Computed values

WC-type MoN (P-6m2) was studied in PET-OMAD-S (machine-learned potential), where its energy per atom referenced to the NiAs-type structure equals 90.07 meV atom⁻¹.
Ti₂ZrN₃ (P3̄m1) (+1.5% strain along the [0001] axis, no transverse cell relaxation) was studied in PET-OMAD-S (machine-learned potential), where its strain-induced change in total energy equals 2.736 meV atom⁻¹ and its uniaxial stress (tension positive) equals 5.763 GPa.
w-BN (P63mc) (-3% biaxial strain in the (10-10) plane, other dimensions held) was studied in non-SCC DFTB (tight binding), where its theoretical minimum direct band gap equals 8.657 eV. Experimentally, BN (hexagonal (layered), P63/mmc) has a smallest direct gap of 6.42 eV (film, 300 K, photocurrent excitation spectroscopy).
Within TPSS, BiSb₃Se₄Te₂ (Pm) ((001) biaxial strain, ε = -3%) (remark: doubtful: the gap is so narrow that the bands may be inverted) is found to have a directional harmonic mean hole mass ⟨1/m_h*⟩⁻¹ of 0.142 mₑ.